DFT results

When magnesium cadmium telluride (MgCdTe₂) (P4̄m2) is calculated with WC, the calculated smallest direct gap is 1.326 eV. When Co3NiIn12 (Amm2) (at 1.5 GPa) is calculated with DFT-r2SCAN, the volume is 20.3 Å³ per atom. When ruthenium gallium germanide (Ru₃GaGe₂) (P6/mmm) (P6/mmm-type order, 30% pairs of dissimilar atoms) is calculated with r2SCAN+SOC (remark: doubtful: it includes the strain energy of another functional's geometry), the energy relative to the P6/mmm order with 60% unlike pairs is 86.98 meV/atom. When intermetallic TaNb₉ (P4/mmm) is calculated with GFN1-xTB (tight binding), the volume is 18.8 Å³ per atom. We ran mBEEF on Ti2PtNiSi2 (R3m) and found that its formation energy is -0.89 eV per atom. When AgSbS₁₆F₆ (C2/c) (under 0.5 GPa pressure) is calculated with DFT (LDA), the volume is 19.0 Å³ per atom. In experiments on AgSbS16F6 (C2/c) at ambient pressure, the volume is 21.92 Å³/atom (diffraction). We ran evGW@r2SCAN on Cd3S2Te (Cm) (+4.5% biaxial strain in the (001) plane) and found that its calculated band gap is 1.53 eV. We ran MS-PBEl on intermetallic Ir₂Pt₂Ni₃Al₇ (P4/mmm) and found that its calculated band gap is 0.00 eV. When magnesium zinc oxide (MgZn₇O₈) (Cm) (-1.6% equibiaxial strain in (100)) is calculated with HSE06@PBE, the calculated smallest direct gap is 2.846 eV. When Ta2MoO8 (Cmm2) is calculated with v2-sregTM, the onset of strong absorption (10 per μm) is 2.676 eV, the reflectance at 589 nm is 23.17 %, the refractive index at 589 nm is 2.856, the extinction coefficient at 589 nm is 0.045, the refractive index at 193 nm is 1.644 and the extinction coefficient at 193 nm is 1.183. We ran DFT-r2SCAN on CePd2Al3In5 (Cm) and found that its net magnetic moment is 0.10 μB per atom. When Cs₄Pb₂Cl₄IBr₃ (Amm2) is calculated with MGGAC, the hole mass (harmonic mean over directions) is 0.422 m_e and the median energy of the optical transitions is 8.427 eV. We ran DFT-r2SCAN on potassium vanadium selenide (KVSe₂) (P6₃/mmc) (cell parameters taken from KNbSe₂) and found that its bulk modulus is 45 GPa. When lead magnesium selenide (PbMgSe₂) (Pmmn) is calculated with r2SCAN+rVV10, the hole mass (harmonic mean over directions) is 0.233 m_e, the shear modulus (Hill average) is 12.16 GPa, the Young's modulus (Hill average) is 31.45 GPa and the Poisson's ratio (Hill average) is 0.293. We ran DFT (LDA) on chromium molybdenum arsenide (CrMoAs₂) (Pmc2₁) (under 12 GPa pressure) and found that its calculated band gap is 0.00 eV. When Y3Ru2Sn (P4/mmm) is calculated with DFT-PBEsol, the elastic constant C33 is 105.3 GPa, the elastic constant C44 is 40.20 GPa, the Poisson's ratio (Hill average) is 0.336, the longitudinal speed of sound in a polycrystal is 4.346 km/s, the transverse speed of sound in a polycrystal is 2.162 km/s and the elastic Debye temperature is 261.2 K. When NaCl-type ScP is calculated with GAM, the density of states within about 0.2 eV of the Fermi level is 0.127 states/eV per atom, the shear modulus (Hill average) is 61.37 GPa, the Young's modulus (Hill average) is 150.6 GPa, the elastic constant C11 is 200.5 GPa, the elastic constant C12 is 37.39 GPa and the elastic constant C44 is 50.68 GPa. When Li₉NO₃ (Pm3̄m) is calculated with DFT-r2SCAN, the hole mass (harmonic mean over directions) is 1.671 m_e and the median energy of the optical transitions is 8.757 eV. When LaFBr₂ (R3m) is calculated with DFT-r2SCAN (remark: doubtful), the mean electron effective mass is 3.20 electron masses. We ran revTPSS on Mg₂Cd₃Se₃Te₂ (R3m) and found that its calculated band gap is 0.60 eV. When intermetallic Ru₅Pt₂Ni (R3̄m) is calculated with MACE-MPA-0 (machine-learned potential), the volume is 14.4 Å³ per atom. We ran DFT-PBEsol on calcium vanadium nitride (Ca₃VN₃) (Cmcm) and found that its density is 3.264 g/cm³, its mean distance to the nearest neighbour is 2.066 Å, its lattice constant a is 8.426 Å, its lattice constant b is 10.26 Å, its lattice constant c is 5.019 Å and its mean distance from the V site to its 3 nearest neighbours is 1.799 Å. Experiment gives it a = 8.536, b = 10.377, c = 5.064 Å (diffraction, on the paper's own axes). We ran DFT-r2SCAN on FeTeCl₇ (P1) (under 8 GPa pressure) and found that its net magnetic moment is 0.56 μB per atom. When C2H6N10S2 (P-1) is calculated with HSE06+D3 (remark: doubtful: two programs disagree under rVV10), the mean electron effective mass is 2.63 electron masses. We ran DFT-r2SCAN on Ag2Co2TiSe6 (P-31m) (remark: doubtful: it includes the strain energy of another functional's geometry) and found that its formation energy is -0.45 eV per atom. When calcium zinc oxide (Ca₃ZnO) (Pm3̄m) is calculated with MACE-MPA-0 (machine-learned potential), the formation energy is -1.28 eV per atom. We ran DFT-r2SCAN on yttrium iron germanide (YFeGe) (P4/nmm) (remark: doubtful: a missing or small moment may come from starting with too little spin, or none) and found that its formation energy is -0.40 eV per atom. We ran r2SCAN+D3(BJ) on CSe₂ (P4₂/mnm) (under 4 GPa pressure) and found that its volume is 23.0 Å³ per atom. We ran PET-MAD-S 1.6 (machine-learned potential) on Ga7N2P2As3 (R3m) (+2.4% shear strain between [0001] and [1-100]) and found that its energy relative to the unstrained cell is 1.445 meV/atom and its shear stress is 1.075 GPa. We ran DFT-PBEsol on Au3AsSe3 (R3c) and found that its mean electron effective mass is 0.21 electron masses. When CuAlSiTe₄ (I4̄) (-3% equibiaxial strain in (001)) is calculated with M06-HF, the calculated smallest direct gap is 6.754 eV. We ran DFT-PBEsol on Sn₅SiGe₆ (P3m1) (-1% equibiaxial strain in (0001)) and found that its volume is 26.9 Å³ per atom.